DFT results

With DFT-r2SCAN, we obtain for intermetallic MgMn2Au3 (space group P4/mmm) (remark: not the ground state) a computed band gap Eg of 0.00 eV.
Calculations on the tin cadmium selenide SnCdSe2 (space group Pmmn) with r2SCAN+rVV10 yield a formation energy from the elements of -0.45 eV/atom.
Calculations on the cesium yttrium scandium sulfide Cs2YScS4 (space group P-3m1) with PET-OMat-S (machine-learned potential) yield a shear modulus (VRH average) of 25.85 GPa, an E_Hill of 64.64 GPa, a stiffness matrix element C11 of 77.90 GPa, a stiffness matrix element C12 of 26.39 GPa, a stiffness matrix element C13 of 22.77 GPa and a stiffness matrix element C33 of 88.97 GPa.
Calculations on the magnesium zinc oxide MgZn4O5 (space group I4/mmm) (-0.75% biaxial strain in the (100) plane) with DFT-PBEsol yield a strain-induced change in total energy of 1.200 meV atom⁻¹ and a half-trace of the in-plane stress tensor (compression negative) of -2.427 GPa.
Calculations on intermetallic TiCuGa2 (space group P4/mmm) with r2SCAN-L yield a DOS within ~0.2 eV of EF of 0.413 states/eV per atom and a mean magnitude of the group velocity on the Fermi surface of 4.859 10⁵ m/s.
With CHGNet 0.3.0 (machine-learned potential), we obtain for intermetallic Cu2In (space group C2/c) (+2.4% biaxial strain in the (010) plane, other dimensions held) a strain-induced change in total energy of 8.950 meV atom⁻¹ and a half-trace of the in-plane stress tensor (compression negative) of 3.728 GPa.
With DFT-r2SCAN, we obtain for KHI2 (space group I4/mcm) (+1.5% biaxial strain in the (001) plane) a volume of 35.6 Å3/atom.
Calculations on SrPbCu2As2 (space group P-3m1) with DFT-HSE06 yield a frequency of the lowest Γ-point optical mode (negative values denote imaginary frequencies) of 48.01 cm⁻¹.
Calculations on InAlN2 (space group Pmn21) with PBEsol on HSE06 bands + spin-orbit coupling yield an electron mobility averaged over all directions at 300 K of 653.5 cm²/(V s), an electron mobility along the stress direction at 300 K of 775.7 cm²/(V s), an average electron mobility perpendicular to the stress at 300 K of 592.3 cm²/(V s), a directionally averaged hole mobility at 300 K of 42.66 cm²/(V s), a hole mobility parallel to the applied stress at 300 K of 9.857 cm²/(V s) and an average hole mobility perpendicular to the stress at 300 K of 59.06 cm²/(V s).
With AM05, we obtain for the lead silicide Pb7Si (space group R3m) (remark: doubtful: it includes the strain energy of another functional's geometry) a formation energy from the elements of 0.36 eV/atom.
With DFT-r2SCAN, we obtain for the lanthanum ruthenium aluminum boride LaRu2Al2B (space group P4/mmm) a lattice parameter a of 4.212 Å, a unit cell dimension c of 5.679 Å, a ρ of 6.688 g/cm3 and a mean nearest-neighbour distance of 2.374 Å. In experiments on it, a = 4.21, c = 5.661 Å (295 K, diffraction).
Calculations on the potassium palladium oxide K2PdO2 (space group Immm) with DFT-r2SCAN (remark: without LO-TO splitting) yield a highest Γ-point phonon frequency of 520 cm⁻¹.
Calculations on NOIF4 (space group I4cm) (at 3 GPa) with HSE06+D3 (remark: without LO-TO splitting) yield a highest Γ-point phonon frequency of 2470 cm⁻¹.
Calculations on the barium tungsten fluoride BaWF6 (space group Fm-3m) with DFT-PBEsol (remark: without LO-TO splitting) yield a highest Γ-point phonon frequency of 626 cm⁻¹.
With PBEsol+SOC, we obtain for the scandium indium sulfide Sc2In2S (space group R-3m) a DOS within ~0.2 eV of EF of 0.646 states/eV per atom.
With DFT-HSE06, we obtain for Ga2In3P4Sb (space group Cm) a minimum first-shell coordination distance d_min of Sb of 2.614 Å and a longest Sb bond length in the first coordination shell of 2.800 Å.